InCd3LiS5 (Pm, monoclinic) by r2SCAN+rVV10 => average volume per atom 23.9 Å³ per atom
IrBa2SbO6 (Fm-3m, cubic) by DFT-HSE06 => average volume per atom 13.3 Å³ per atom
BeCdS2 (Pna21, orthorhombic) by r2SCAN+rVV10 => average volume per atom 18.9 Å³ per atom
NaLi12Cu5Sn6 (P3m1) by DFT-r2SCAN => average volume per atom 16.1 Å³ per atom
chalcopyrite silver aluminum telluride by HSEsol => average volume per atom 29.8 Å³ per atom; vs measured: volume 29.31 Å³/atom (diffraction)
Zr2Sc2GeSi2Se (Pmmn, orthorhombic) by DFT-r2SCAN => average volume per atom 19.3 Å³ per atom
PtK2C2 (P-3m1, trigonal) by DFT-r2SCAN => average volume per atom 23.7 Å³ per atom
PaLaSr23Te7O48 (P-1, triclinic) by r2SCANh => average volume per atom 15.0 Å³ per atom
bixbyite gallium oxide by DFT-HSE06 => average volume per atom 9.9 Å³ per atom; vs measured: Ga2O3 (C2/m): volume 10.44 Å³/atom (273 K, diffraction)
ZnRh2Mn (Fm-3m, cubic) by DFT-r2SCAN => average volume per atom 13.5 Å³ per atom
GaNaTe2 (I4/mcm, tetragonal) by DFT-r2SCAN => average volume per atom 29.1 Å³ per atom
Cs5Mo4AsO16 (P-1) by DFT-r2SCAN => average volume per atom 20.5 Å³ per atom
Mg3Co8InB8 (P-1) by DFT-r2SCAN => average volume per atom 10.2 Å³ per atom
Rb6SbTe5O11F7 (P-1, triclinic) by r2SCAN+rVV10 => average volume per atom 19.3 Å³ per atom
Ni2SbTe (P-3m1, trigonal) by DFT-r2SCAN => average volume per atom 17.7 Å³ per atom
InMg8Te6Se3 (P1, triclinic) by HSEsol => average volume per atom 30.8 Å³ per atom